DFT results

- MgGaAlTe₄ (space group I-4), T/K = 600: r2SCAN+rVV10 lattice thermal conductivity (a) 1.8 W/(m K), lattice thermal conductivity (b) 1.8 W/(m K), lattice thermal conductivity (c) 2.5 W/(m K)
- La₃AsO₆ (space group Cmc2₁): DFT (r2SCAN) (remark: has imaginary modes) electronic permittivity 4.03, refractive index 2.01, birefringence 0.042, reflectance below the gap 0.112, electronic polarisability 20.4 Å³ per formula unit, highest polar longitudinal frequency 698 cm-1
- Ag₂Hf(BO₃)₂ (space group C2/m), free carriers (electrons): r2SCAN + spin-orbit coupling Seebeck coefficient at 600 K (doping 1e+18 per cm³) -477 μV/K, Seebeck coefficient at 600 K (doping 1e+19 per cm³) -282 μV/K, Seebeck coefficient at 600 K (doping 1e+20 per cm³) -112 μV/K
- Fe₂MnSi (space group Fm-3m): DFT (r2SCAN) zero point swelling 0.62 % of volume, volume at 300 K 10.92 Å³/atom, density at 300 K 7.40 g/cm³, static bulk modulus 217 GPa, bulk modulus at 0 K 209 GPa, bulk modulus at 300 K 203 GPa [experiment: volume 10.92 Å³/atom (diffraction)]
- Ba2Cu2P2Te2O13 (space group C2/c), at 300 K: DFT (r2SCAN) frequency below which heat is carried (50%) 40 cm-1, frequency below which heat is carried (90%) 179 cm-1
- Bi₂MgPtO₆ (space group P2₁/c), free carriers (electrons): r2SCAN + spin-orbit coupling Seebeck coefficient at 900 K (doping 1e+18 per cm³) -716 μV/K, Seebeck coefficient at 900 K (doping 1e+19 per cm³) -518 μV/K, Seebeck coefficient at 900 K (doping 1e+20 per cm³) -321 μV/K, Seebeck coefficient at 900 K (doping 1e+21 per cm³) -137 μV/K
- Rb2SnCl6 (space group Fm-3m), electrons: r2SCAN + spin-orbit coupling Seebeck coefficient at 300 K (doping 1e+18 per cm³) -402 μV/K, Seebeck coefficient at 300 K (doping 1e+19 per cm³) -212 μV/K, Seebeck coefficient at 300 K (doping 1e+20 per cm³) -69 μV/K
- MgNiO₂ (space group P4/mmm): r2SCAN+U rms displacement along one axis at 0 K (Mg) 0.047 Å, rms displacement along one axis at 0 K (Ni) 0.037 Å, rms displacement along one axis at 0 K (O) 0.051 Å
- Hf₂FePdSb₂ (space group I-42d): HSE06 + spin-orbit coupling undoped carriers of each sign (600 K) 1.7e+15 per cm³, undoped carriers of each sign (900 K) 1.9e+17 per cm³
- MgMnGe (space group P4/nmm): DFT (r2SCAN) rms displacement along one axis at 0 K (Mg) 0.062 Å, rms displacement along one axis at 0 K (Mn) 0.044 Å, rms displacement along one axis at 0 K (Ge) 0.042 Å
- BaAu2Te2S6 (space group P-1): r2SCAN+rVV10 highest phonon frequency 380 cm-1, highest longitudinal phonon frequency at gamma 380 cm-1
- P₂S₇ (space group P2₁/c), free carriers (electrons): r2SCAN + spin-orbit coupling Seebeck coefficient at 900 K (doping 1e+18 per cm³) -716 μV/K, Seebeck coefficient at 900 K (doping 1e+19 per cm³) -517 μV/K, Seebeck coefficient at 900 K (doping 1e+20 per cm³) -319 μV/K, Seebeck coefficient at 900 K (doping 1e+21 per cm³) -124 μV/K
- EuIr4In2Ge4 (space group I-42m): hybrid DFT (HSE06) electronic permittivity 19.1, refractive index 4.37, birefringence 0.356, reflectance below the gap 0.394, electronic polarisability 43.0 Å³ per formula unit
- Pt₂SnS₆ (space group C2/m), T/K = 300: r2SCAN+rVV10 frequency below which heat is carried in 100 nm grains (50%) 88 cm-1, frequency below which heat is carried in 100 nm grains (90%) 142 cm-1
- Hf₇ZrO₁₆ (space group I-4m2), free carriers (electrons): HSE06 + spin-orbit coupling highest power factor over relaxation time (300 K) 8.6 ×10¹⁰ W/(m K² s), highest power factor over relaxation time (600 K) 19 ×10¹⁰ W/(m K² s), highest power factor over relaxation time (900 K) 24 ×10¹⁰ W/(m K² s)
- Zr₂O(AsO₄)₂ (space group C2/m), hole carriers: r2SCAN + spin-orbit coupling Seebeck coefficient at 600 K (doping 1e+18 per cm³) 779 μV/K, Seebeck coefficient at 600 K (doping 1e+19 per cm³) 580 μV/K, Seebeck coefficient at 600 K (doping 1e+20 per cm³) 383 μV/K, Seebeck coefficient at 600 K (doping 1e+21 per cm³) 189 μV/K